First-principles data

r2SCAN+D3(BJ) predicts that SnPtS$_2$Se$_2$ (space group P3m1, no. 156) (+2.4% [1$\bar{1}$00] uniaxial strain) has a volume per atom of 22.7 A^3/atom.
When PdPb2 (I4/mcm) is measured, the volume is 22.95 Å³/atom (diffraction). r²SCAN predicts that PdPb2 (space group I4/mcm) has a volume per atom of 23.5 A^3/atom.
In the lab, CsCl (Fm-3m) shows a volume of 43.24 Å³/atom (diffraction). DFT-LDA gives rock-salt CsCl a volume per atom of 38.8 A^3/atom.
GGA-PBEsol gives Ca$_2$Y$_2$CP$_2$ (space group P$\bar{6}$m2, no. 187) a volume per atom of 24.0 A^3/atom.
PET-OMat-S (machine-learned potential) gives ordered Ni$_2$In$_{0.5}$Ga$_{0.5}$Sn (space group Pmmm, no. 47) a volume per atom of 15.2 A^3/atom.
GGA-PBEsol gives ordered Mg$_{0.125}$Zn$_{0.875}$Te (space group Pm, no. 6) (+2.4% [100] uniaxial strain) a volume per atom of 28.9 A^3/atom.
SevenNet-0 (machine-learned potential) gives CrNbO$_4$ (space group Cmcm, no. 63) a volume per atom of 13.3 A^3/atom.
GGA-PBE gives Zn2PbSn (space group Pm) a volume per atom of 23.1 A^3/atom.
PET-OMat-S (machine-learned potential) gives GaAl2N3 (space group P-3m1) a volume per atom of 8.9 A^3/atom.
As measured, unstrained BP (F-43m) has a volume of 11.68 Å³/atom (diffraction). PET-OMat-S+D3(BJ) (machine-learned potential) predicts that wurtzite BP (space group P63mc) (+1% biaxial strain in the (0001) plane) has a volume per atom of 11.7 A^3/atom.
EAM (force field) predicts that CoPt$_2$Al (space group R3m, no. 160) has a volume per atom of 14.3 A^3/atom.
When unstrained SiO2 (P3221) is measured, the volume is 12.55 Å³/atom (diffraction). non-SCC DFTB (tight binding) predicts that SiO$_2$ (space group Pna2$_1$, no. 33) (+2.4% [001] uniaxial strain) has a volume per atom of 14.2 A^3/atom.
GFN1-xTB (tight binding) predicts that ordered In$_{0.25}$Al$_{0.75}$P$_{0.5}$As$_{0.5}$ (space group Pmm2, no. 25) (at 1.5 GPa) has a volume per atom of 22.2 A^3/atom.
In the lab, unstrained TiO2 (P42/mnm) shows a volume of 10.41 Å³/atom (diffraction). Buckingham (force field) predicts that rutile TiO$_2$ (-2% [001] uniaxial strain) has a volume per atom of 10.0 A^3/atom.
DFT-LDA predicts that Al3B5As8 (space group Cm) (-2% biaxial strain in the (010) plane) has a volume per atom of 16.5 A^3/atom.
Experimentally, LiCl (Fm-3m) at ambient pressure has a volume of 17.00 Å³/atom (diffraction). DFT-LDA gives wurtzite LiCl (at 2 GPa) a volume per atom of 18.0 A^3/atom.